Formula; Space group; Case; Method; Remark; Result; experiment
monoclinic Bi2Cr3SbO9; C2/m, #12; -; r2SCAN; -; magnetization M 0.00 μ_B/atom; -
tetragonal PrVO2S; P4/mmm, #123; -; PBE; -; "density 5.830 g cm⁻³; mean NN distance 2.205 Å; unit-cell parameter a 3.923 Å; c-axis lattice parameter 4.737 Å; mean distance between the vanadium site and the 4 closest atoms 1.961 Å"; -
monoclinic CO2; C2/c, #15; -; PBE; -; atomic volume 8.0 Å3/atom; CO2 (Pa-3): volume = 14.82 Å³/atom (150 K, diffraction)
chalcopyrite CdSnAs2; I-42d, #122; -; PBE+D3(BJ); -; "second-order elastic constant C44 30.65 GPa; Poisson's ratio (Voigt–Reuss–Hill average) 0.311; vL (polycrystal) 3.860 km/s; isotropic aggregate VS 2.020 km/s; elastic Debye temperature θD 219.9 K"; transverse speed of sound = 2.06 km/s, Debye temperature = 234 K (from lattice thermal conductivity and specific heat near 4 K)
orthorhombic TiZr2NbSi4; Pmm2, #25; -; PET-OMat-S (machine-learned potential); -; lowest zone-center optical phonon frequency (negative if imaginary) 30.77 cm⁻¹; -
orthorhombic PbO; Cmce, #64; -; LDA; -; electron effective mass m* 0.25 m₀; -
rhombohedral MoAg; R-3m, #166; -; PBEsol; -; computed energy band gap 0.00 eV; -
tetragonal Hf2Zr3O10; I4/mmm, #139; -; mBJ; doubtful; directionally averaged hole effective mass (harmonic mean) 0.774 m₀; -
orthorhombic HfTiB2; Pmc21, #26; +2% strain along [100], no Poisson relaxation; PBEsol; -; "mean NN distance 2.137 Å; minimum distance from B to its nearest neighbors 1.867 Å; longest B–neighbour distance in the first coordination sphere 1.867 Å"; -
orthorhombic MgZn2O3; Cmc21, #36; biaxially strained by +3% in the (001) plane; PET-MAD-S 1.6 (machine-learned potential); -; "strain-induced change in total energy 12.41 meV/atom; mean in-plane stress (negative in compression) 5.214 GPa"; -
rhombohedral Ag2BiPO6; R3, #146; -; MACE-MPA-0 (machine-learned potential); without LO-TO splitting; highest optical phonon frequency at Γ 625 cm⁻¹; -
trigonal PbSiP2; P3m1, #156; under 2 GPa; CHGNet 0.3.0+D3(BJ) (machine-learned potential); doubtful: it relaxed to a cell whose proportions differ from the given one's by over 8%; atomic volume 22.4 Å3/atom; -
moissanite-6H (SiC); -; +1.5% (0001) biaxial strain, out-of-plane dimension fixed; GW (G0W0@PBE); -; computed energy band gap 2.77 eV; unstrained SiC (6H, P63mc): band gap = 3.0 eV (indirect)
hexagonal TiMoN2; P-6m2, #187; biaxially strained by -0.8% in the (0001) plane; PBE; -; out-of-plane strain normal to (0001) 0.289 %; -
tetragonal InAlP2; P-4m2, #115; -; WC; -; computed direct band gap 1.674 eV; Al0.5In0.5P (alloy, F-43m): smallest direct gap = 2.69 eV (film, 5 K)
Ruddlesden–Popper Sr4V3O10; -; biaxially strained by +1% in the (001) plane; PBE; -; "unit-cell parameter a 3.889 Å; c-axis lattice parameter 28.01 Å; density 5.201 g cm⁻³; mean NN distance 2.099 Å; minimum distance from O to its nearest neighbors 1.918 Å; longest O–neighbour distance in the first coordination sphere 1.966 Å"; -
Sn3Ge5; Pm; +1% biaxial strain in the (001) plane, other dimensions held; PBE; -; near-Fermi-level density of states (DOS, window half-width ≈ 0.2 eV) 0.114 states/eV per atom; -
rhombohedral SrTiO3; R3m, #160; at the lattice parameters of BaTiO3; PBEsol; -; "lowest zone-center optical phonon frequency (negative if imaginary) 93.90 cm⁻¹; average high-frequency dielectric constant 5.535; isotropically averaged refractive index n(λ → ∞) 2.353; double refraction (ne − no) -0.127"; "unstrained SrTiO3 (Pm-3m): refractive index = 2.4028 (at 600 nm); unstrained SrTiO3 (cubic perovskite, Pm-3m): electronic permittivity = 5.1 (single crystal, ellipsometry); unstrained SrTiO3 (phase not stated): size of the birefringence = 0.001 (single crystal, 99% 18O-substituted, ferroelectric, approximate low-temperature maximum, zero field, rotating analyzer)"
tetragonal Li2TaSbO6; P4/m, #83; -; PBE; -; "second-order elastic constant C33 445.5 GPa; second-order elastic constant C44 71.04 GPa; Poisson's ratio (Voigt–Reuss–Hill average) 0.233; vL (polycrystal) 6.908 km/s; isotropic aggregate VS 4.078 km/s; elastic Debye temperature θD 595.3 K"; -
HgZnCl4; -; sheet; r2SCAN+rVV10; -; valence band maximum below the vacuum level 7.81 eV; -
tetragonal InGaN2; P4/mmm, #123; -; revPBE; -; atomic volume 11.9 Å3/atom; -
tetragonal TiO2; P42/nmc, #137; -; PBEsol; -; electron effective mass m* 0.69 m₀; TiO2 (anatase, I41/amd): electron mass = 1 m_e (smallest effective mass, slightly oxygen-deficient)
tetragonal Mg2ZnO3; I4/mmm, #139; -; HSE06@PBE; -; computed energy band gap 4.32 eV; -
BN; P-6m2; -; GFN1-xTB (tight binding); -; lowest zone-center optical phonon frequency (negative if imaginary) 10.67 cm⁻¹; -
NaMgBO3; C2/c; +1% uniaxial strain along [100]; HSE06@PBE; -; computed direct band gap 5.312 eV; -
rhombohedral IrAuZn2Ge2; R3m, #160; -; r2SCAN; -; computed energy band gap 0.00 eV; -
monoclinic InGa2N3; Cm, #8; biaxially strained by -1.5% in the (001) plane; PBEsol; -; "unit-cell parameter a 16.94 Å; lattice constant b 3.241 Å; c-axis lattice parameter 5.426 Å; density 6.609 g cm⁻³; mean NN distance 1.960 Å; minimum distance from N to its nearest neighbors 1.892 Å"; -
SbTe3; R3m; at 2 GPa; PBE; -; "near-Fermi-level density of states (DOS, window half-width ≈ 0.2 eV) 0.614 states/eV per atom; mean Fermi velocity ⟨vF⟩ 8.012 10⁵ m/s"; -
SnCdSe2; -; freestanding sheet, uniaxial Δa/a0 = +0.75%, with a the shortest lattice vector; HSE06@PBE; -; computed energy band gap 2.01 eV; -
NiRu; R-3m; -; WC; -; "near-Fermi-level density of states (DOS, window half-width ≈ 0.2 eV) 1.415 states/eV per atom; mean Fermi velocity ⟨vF⟩ 3.418 10⁵ m/s"; -
monoclinic Pd2Ni2AuIn5; Pm, #6; biaxially strained by -2% in the (001) plane; PBEsol; -; atomic volume 18.0 Å3/atom; -
rutile GeO2; P42/mnm; -; PBEsol+D3(BJ); -; atomic volume 9.6 Å3/atom; volume = 9.23 Å³/atom (diffraction)